Calculated properties

Within SevenNet-0 (machine-learned potential), Cs2K2ZnBi2 (R-3m) is found to have a bulk modulus B_0 of 6 GPa.
In2Ga2TeSe2S (Pm) was studied in rev-vdW-DF2, where its directional harmonic mean hole mass ⟨1/m_h*⟩⁻¹ equals 0.154 m₀, its Voigt–Reuss–Hill shear modulus equals 14.53 GPa, its E_VRH equals 36.57 GPa, its Γ-point frequency of the computational cell's topmost phonon branch equals 282.8 cm-1, its mixing enthalpy with respect to Pm In4TeSe2S and Pm Ga4TeSe2S equals 19.46 meV/atom and its polycrystalline Poisson's ratio ν (Hill average) equals 0.258.
A neutral As-on-Ga antisite (next to 1 As and 3 Sb) in In3Ga3AsSb5 (Cm) (36-atom cell) was studied in DFT-r2SCAN, where its mean outward NN displacement Δr around the defect equals 0.111 Å and its maximum change in position of a host atom equals 0.193 Å.
the Ca2PtAu (110) surface (P2_1/m) (10.2 Å film) was studied in SCAN+rVV10, where its density of states within about 0.2 eV of the Fermi energy equals 0.361 states/eV per atom.
TiCoAs (Pnma) was studied in SevenNet-l3i5 (machine-learned potential), where its Voigt–Reuss–Hill shear modulus equals 54.69 GPa, its E_VRH equals 146.1 GPa, its polycrystalline Poisson's ratio ν (Hill average) equals 0.336, its v_L (polycrystal) equals 5.480 km/s, its transverse sound velocity v_t of the polycrystalline aggregate equals 2.725 km/s and its Debye temperature Θ_D from the average sound velocity equals 380.9 K.
S substituting for As (site 3 of 4) in In3Ga3P2As4 (P1) (1 in 8) was studied in r2SCAN+D3(BJ) (remark: doubtful), where its substitution energy equals -0.14 eV.
A neutral vacant Al site (Vac_Al) in YMn2Al2C (P4/mmm) (24-atom cell) was studied in AM05, where its density of states within about 0.4 eV of the Fermi energy equals 0.640 states/eV per atom, its near-E_F spin polarization equals -19.97 %, its total magnetic moment per cell equals 9.675 μ_B and its maximum site-projected spin moment equals 1.560 μ_B.
A neutral native Co interstitial (Co_i) in Zr4CoAg (P4/mmm) (24-atom cell) was studied in r2SCAN+rVV10, where its density of states within about 0.4 eV of the Fermi energy equals 0.674 states/eV per atom, its near-E_F spin polarization equals 0.30 %, its total magnetic moment per cell equals 4.345 μ_B and its maximum site-projected spin moment equals 1.470 μ_B.
A (100) thin film of YZnGa3 (about 8 Å thick, with Sn for the outermost Ga) was studied in DFT-HSE06, where its theoretical band gap equals 0.00 eV.
Within DFT-HSE06, Mg6ZnGa (C2/m) is found to have a density of states within about 0.4 eV of the Fermi energy of 0.333 states/eV per atom.
A nanosheet of HfTiS4 (C2/m) (3 layers) was studied in HSE06+D3, where its mean distance to the closest neighbouring atom equals 2.443 Å, its thickness t measured between outermost atomic centres equals 14.86 Å and its average layer spacing d_avg equals 5.994 Å.
Within optB88-vdW, Sc4CNO2 (I4/mmm) is found to have a density of states within about 0.4 eV of the Fermi energy of 0.209 states/eV per atom.
the La2NiPtO6 (010) surface (P2_1/c) (5.7 Å film) was studied in r2SCAN+rVV10, where its magnetic moment equals 0.20 Bohr magnetons per atom.
the MgZn4O5 (010) surface (Immm) (4.3 Å film) was studied in r2SCAN+D3(BJ), where its electron affinity (EA) equals 3.41 eV. Experimentally, Zn0.8Mg0.2O (P63mc) has an electron affinity of 3.7 eV (film, UPS and UV-vis Tauc gap).
A neutral Sc-on-Zn antisite defect (Sc_Zn) in Sc3CuZn3Si2 (P31m) (27-atom cell, from the pure elements) was studied in BEEF-vdW (remark: doubtful: it includes the strain energy of another functional's geometry), where its energy of formation equals 0.95 eV.
Within DFT-PBEsol, substitutional Te on the Se site (Te_Se) (site 2 of 3) in Cd2Zn4S3Se3 (Pmm2) (1 in 6) is found to have a theoretical largest gap near E_F of 0.918 eV and a theoretical highest occupied to lowest unoccupied eigenvalue gap of 0.918 eV.